Computed values

LDA gives ordered MgS0.5Te0.5 in R3m, no. 160 a calculated band gap of 1.30 eV.

HSE06 gives BaPd2Cu3 in P6/mmm a calculated band gap of 0.00 eV.

PBEsol predicts that TeO2 in Fdd2, no. 43 (+2% equibiaxial strain in (001)) has a calculated band gap of 3.11 eV. In experiments on unstrained TeO2 (α, P41212), the optical gap is 3.75 eV.

PBEsol0 gives NaAgLiSb in P63mc (+0.5% biaxial strain in the (0001) plane) a calculated band gap of 1.05 eV.

HSE06 gives BaHOI in P63mc, no. 186 (under 1.5 GPa pressure) a calculated band gap of 5.09 eV.

HSE06 gives stannite SnMnCu2S4 in I-42m, no. 121 (+0.5% equibiaxial strain in (110)) a calculated band gap of 1.26 eV. In experiments on unstrained SnMnCu2S4 (stannite, I-42m), the band gap is 1.59 eV (direct).

HSE06+D3(BJ) gives InAlO3 in C2/m a calculated band gap of 3.71 eV.

r²SCAN+D3(BJ) predicts that Cu2SrTe2 in I4/mmm, no. 139 (-1.2% strain applied along the [100] axis) has a calculated band gap of 0.63 eV.

DD-RSH-CAM gives ScBiSb2Se2Te4 in Pm (+1.5% biaxial strain in the (010) plane) a calculated band gap of 0.94 eV.

r²SCAN-L gives Pt5Pr in P6/mmm, no. 191 a calculated band gap of 0.00 eV.

HSE06 gives GaIn2P2Sb in Cm, no. 8 a calculated band gap of 0.59 eV.

HISS gives Al2BaTe4 in P4/nbm, no. 125 a calculated band gap of 2.65 eV.

HSE06 gives B2PSb in R3m, no. 160 a calculated band gap of 0.85 eV.

r2SCAN gives TiHfC in Fmmm, no. 69 (lattice parameters set to HfMoC values) a calculated band gap of 0.00 eV.

rVV10 gives S in Cmme, no. 67 (remark: doubtful: it relaxed to a cell whose proportions differ from the given one's by over 8%) a calculated band gap of 0.65 eV. Experiment gives S (native sulfur, Fddd) a band gap of 2.6 eV (approximate).

HSE06 gives Sn2GeSTe2 in P3m1 a calculated band gap of 0.54 eV.

RS-DDH predicts that Si3GeC6 in Cm (+0.75% biaxial strain in the (100) plane) has a calculated band gap of 1.33 eV.

SOGGA gives Ru7Co in Fm-3m, no. 225 a calculated band gap of 0.00 eV.

TASK gives LiScS2 in P-3m1 a calculated band gap of 2.28 eV.

HSE06 predicts that BaGeP in P-6m2, no. 187 has a calculated band gap of 0.00 eV.

GW (G0W0@LDA) gives Cd2MgSeTe2 in P3m1, no. 156 a calculated band gap of 1.52 eV.

B3LYP+SOC gives BeHgZn2S4 in I-42m a calculated band gap of 2.96 eV.

WC predicts that Mg4ZnCdSe6 in C2/m has a calculated band gap of 0.93 eV.

HSE06 gives Ga2InAg3O6 in C2/m, no. 12 a calculated band gap of 1.85 eV.

ωB97X gives CaO3 in Aea2, no. 41 a calculated band gap of 10.11 eV.

HSE12 predicts that Cu2BeGeS4 in I-42m, no. 121 (lattice parameters set to BeCu2SiS4 values) has a calculated band gap of 2.22 eV.

HSE06 gives Al4YAg in Immm, no. 71 a calculated band gap of 0.00 eV.

r²SCAN+D3(BJ) gives ZrTi2S2Se4 in P3m1 (on the lattice of ZrSn2S2Se4) a calculated band gap of 0.33 eV.

r²SCAN+SOC gives AgK2Sb in Cmcm, no. 63 (-1.5% strain applied along the [100] axis) a calculated band gap of 1.38 eV.

HSE06 predicts that AlAgSe2 in Pmn21, no. 31 has a calculated band gap of 0.78 eV. In experiments on AlAgSe2 (I-42d), the band gap is 2.7 eV (powder, diffuse reflectance).

PBEsol+DMFT gives SnTiO4 in I41/amd, no. 141 a calculated band gap of 4.79 eV.

vdW-DF-cx predicts that Mg3Te2S in Cc has a calculated band gap of 2.36 eV.